Mg$_{3}$ZnSc$_{8}$Se$_{16}$ (P$\bar{4}$m2) by r²SCAN+rVV10 => calculated bandgap 1.22 eV
LiBaBeO(BO$_{3}$) (P31c) by r2SCAN meta-GGA => calculated bandgap 4.39 eV
CaMgP$_{8}$ (P$\bar{1}$) by DD-r²SCANH => calculated bandgap 1.46 eV
AgCdI$_{3}$ (R$\bar{3}$) by HSE06 hybrid DFT => calculated bandgap 2.89 eV
NbZnGaAl (Pmmm) by r2SCAN meta-GGA => calculated bandgap 0.00 eV
Ba$_{3}$Ti$_{2}$O$_{7}$ (I4/mmm), no spin by r2SCAN meta-GGA => calculated bandgap 2.30 eV
PbZrO$_{3}$ (Amm2) by HSE06 hybrid DFT => calculated bandgap 3.69 eV
AgMg2AlSe4 (I-42m) by HSE06 hybrid DFT => calculated bandgap 2.91 eV
PbCdZn4BeIn8Se20 (P1) by HSE06 hybrid DFT => calculated bandgap 1.23 eV
CuCo$_{4}$Pd$_{2}$Te$_{12}$ (C2/m) by r²SCAN+rVV10 => calculated bandgap 0.00 eV
SbPS3 (P21/c) by HSE06 hybrid DFT => calculated bandgap 2.57 eV
Li$_{2}$MgZn$_{5}$In$_{10}$Te$_{4}$Se$_{18}$ (C2) by HSE06 hybrid DFT => calculated bandgap 1.81 eV
SrPbYTaO$_{6}$ (R3) by HSE06 hybrid DFT => calculated bandgap 4.74 eV
Ca$_{2}$Sc$_{8}$N$_{9}$ (R$\bar{3}$m) by r2SCAN meta-GGA => calculated bandgap 0.00 eV
Cs4Hf5O12 (P-3m1) by r²SCAN+rVV10 => calculated bandgap 4.58 eV
CuBS$_{2}$ (P2$_{1}$) by r2SCAN meta-GGA => calculated bandgap 2.04 eV [measured: CuBS2 (I-42d): optical gap 3.61 eV (at an unstated temperature, by diffuse reflectance, on a powder)]
YCu$_{2}$ScTe$_{2}$Se$_{2}$ (P3m1) by HSE06 hybrid DFT => calculated bandgap 1.28 eV
Zn$_{3}$Ga$_{6}$Al$_{4}$Ge$_{3}$P$_{16}$ (P$\bar{4}$3n) by HSE06 hybrid DFT => calculated bandgap 2.16 eV
LaY2SiO5N (Cmc21) by HSE06 hybrid DFT => calculated bandgap 4.89 eV
Ba2YTaO6 (I4/m) by G0W0 with spin-orbit coupling => calculated bandgap 5.52 eV [measured: Ba2YTaO6 (Fm-3m): band gap 4.6 eV (powder, diffuse reflectance)]
NaCuS2 (C2/m) by HSE06 hybrid DFT => calculated bandgap 0.00 eV
InGeF$_{7}$ (P2$_{1}$) by HSE06 hybrid DFT => calculated bandgap 5.75 eV
KBaRh3PtBi4 (P1) by r²SCAN+rVV10 => calculated bandgap 0.00 eV
zircon-type LuVO$_{4}$ (I4$_{1}$/amd), start: r²SCAN by GW (G0W0@r²SCAN) => calculated bandgap 5.13 eV [measured: band gap 3.87 eV (luminescence excitation spectra)]
SrGeTe2 (R-3m) by HSE06 hybrid DFT => calculated bandgap 2.05 eV
Tl$_{2}$Si$_{2}$O$_{7}$ (C2/m) by HSE06 hybrid DFT => calculated bandgap 2.60 eV
Li$_{3}$NbMo$_{2}$Se$_{4}$ (P$\bar{1}$) by r²SCANh => calculated bandgap 1.80 eV
ThNiBN (P4/nmm) by HSE06 hybrid DFT => calculated bandgap 0.00 eV
Pd$_{8}$Zr$_{12}$N$_{9}$ (R$\bar{3}$) by r2SCAN meta-GGA => calculated bandgap 0.00 eV
Rb$_{2}$MgSnO$_{4}$ (I$\bar{4}$) by HSE06 hybrid DFT => calculated bandgap 4.36 eV
PtRhO$_{4}$ (P2/m) by r2SCAN meta-GGA => calculated bandgap 0.00 eV
Ca$_{2}$PtO$_{4}$ (P$\bar{6}$2m) by HSE06 hybrid DFT => calculated bandgap 2.81 eV